DFT results

Compound, Symmetry, Case, Theory, Remark, Result, observed
monoclinic Sr2WO5, C2/c, -, BLYP, doubtful: it includes the strain energy of another functional's geometry, energy of formation -2.84 eV/atom, -
tetragonal FeMn2CoAl2, I4/mmm, -, PBEsol+DMFT, -, largest lasting moment of a d shell in the paramagnet 2.709 μB; largest instantaneous moment of a d shell 3.040 μB, -
rock-salt PbTe, Fm-3m, "+2.25% uniaxial strain along [110], other dimensions held", r2SCAN+SOC, doubtful: the gap is so narrow that the bands may be crossed or inverted, calculated band gap 0.10 eV, "unstrained PbTe (rock salt, Fm-3m): band gap 0.31 eV (300 K)"
CoRhSi4, I422, -, GGA-PBEsol, -, density of states within about 0.4 eV of the Fermi level 0.344 states/eV per atom; highest zone-centre vibration of the computed cell 428.0 cm⁻¹; energy of mixing from CoSi2 and RhSi2 in the I4/mcm structure 39.83 meV/atom, -
ilmenite-type CaPbO3, R-3, -, PBE0, -, elastic constant C33 156.1 GPa; elastic constant C44 49.95 GPa; Poisson's ratio (Hill average) 0.316; longitudinal speed of sound in a polycrystal 5.243 km/s; transverse speed of sound in a polycrystal 2.719 km/s; elastic Debye temperature 372.9 K, -
trigonal AlSiO3, P-31m, -, rev-vdW-DF2, doubtful: it includes the strain energy of another functional's geometry, energy of formation -2.90 eV/atom, -
rhombohedral CsSrF3, R3c, on the lattice of CsBaF3, r²SCAN, -, mean electronic relative permittivity 2.037; long-wavelength refractive index (mean over directions) 1.427; birefringence (extraordinary less ordinary index) 0.000, -
rhombohedral SnPb4Se4Te, R3m, -, LDA, -, volume 27.7 Å³/atom, -
tetragonal HfZr2Al, I4/mmm, -, optB88-vdW, -, energy of formation -0.26 eV/atom, -
tetragonal Hf4GaGe, I422, -, BEEF-vdW, -, volume 19.6 Å³/atom, -
tetragonal Sr2SeF2, I4/mmm, -, GGA-PBEsol, without LO-TO splitting, top optical phonon 318 cm-1, -
monoclinic La2CoRh2Ni, C2/m, -, r²SCAN, -, density of states within about 0.2 eV of the Fermi level 0.714 states/eV per atom, -
trigonal CaRuNiO6, P312, -, MACE-MPA-0 (machine-learned potential), -, volume 12.5 Å³/atom, -
tetragonal ScAsS, P4/nmm, -, RPA@r2SCAN, -, energy of formation -1.54 eV/atom, -
rhombohedral CdMg3STe3, R3m, -, r2SCAN+rVV10, -, volume 30.7 Å³/atom, -
VPt, P4/mmm, -2% uniaxial strain along [001], r²SCAN, -, volume 13.9 Å³/atom, unstrained VPt (P4/mmm): volume 14.08 Å³/atom (diffraction)
La3SbAs2, Immm, -, GGA-PBEsol, -, lowest optical phonon at the zone centre (negative if imaginary) 74.46 cm⁻¹, -
tetragonal Hf2VAu, P4/mmm, -, GGA-PBEsol, -, lowest optical phonon at the zone centre (negative if imaginary) 96.87 cm⁻¹; resistivity from phonons at 300 K (in the basal plane) 32.27 μΩ cm; resistivity from phonons at 300 K (along c) 45.67 μΩ cm; electron-phonon coupling constant λ 0.684; electrons' mean free path at 300 K 2.701 nm, -
tetragonal YSc2InN4, P4/mmm, -1% biaxial strain in the (001) plane, GGA-PBEsol, -, "energy relative to the unstrained cell 3.302 meV/atom; mean in-plane stress, positive in tension -4.188 GPa", -
tetragonal GaAl2N3, I-4m2, -3% biaxial strain in the (001) plane, GGA-PBEsol, -, strain normal to the (001) plane 3.167 %, -
SrMgMnPt2, I-4m2, -, GGA-PBEsol, not the ground state, density of states within about 0.2 eV of the Fermi level 0.384 states/eV per atom; spin polarisation near the Fermi level -30.69 %; shear modulus (Hill average) 33.38 GPa; Young's modulus (Hill average) 88.77 GPa; elastic constant C11 113.3 GPa; elastic constant C12 59.48 GPa, -
monoclinic LaInF4, C2/c, -, GGA-PBEsol, -, calculated smallest direct gap 2.972 eV, -
trigonal ZnAsSe, P-3m1, -, GGA-PBEsol, without LO-TO splitting, top optical phonon 254 cm-1, -
trigonal Fe3TiSi2, P-3m1, -, SCAN+rVV10, -, calculated band gap 0.76 eV, -
uzonite (As4S5), -, -, PBE0-1/3, -, calculated smallest direct gap 4.033 eV, -
tetragonal K3NaS2, P-4m2, -, HSE, -, density 1.793 g/cm³; mean distance to the nearest neighbour 3.116 Å; lattice constant a 5.117 Å; lattice constant c 7.231 Å; mean distance from the S site to its 8 nearest neighbours 3.134 Å, -
tetragonal Mg2CdZn2O5, I-4m2, -, HISS, -, bulk modulus 137 GPa, -
monoclinic BiSbSe2Te, P2_1/m, at 2 GPa, HSE06+D3(BJ), without LO-TO splitting, top optical phonon 201 cm-1, "BiSbSe2Te (alloy, R-3m) at ambient pressure: highest zone-centre phonon 186.6 cm⁻¹ (5 K, Raman)"
tetragonal Mg2SiTe4, I-42m, -, GAM, -, static permittivity 9.1, -
Ti3N, P6322, -, r2SCAN+SOC, -, density of states within about 0.2 eV of the Fermi level 0.475 states/eV per atom, -
hexagonal CoNi5, P-62m, -, HSE03, -, volume 11.1 Å³/atom, -
rhombohedral Zr2V3Ir, R-3m, -, HSEsol, -, calculated band gap 0.00 eV, -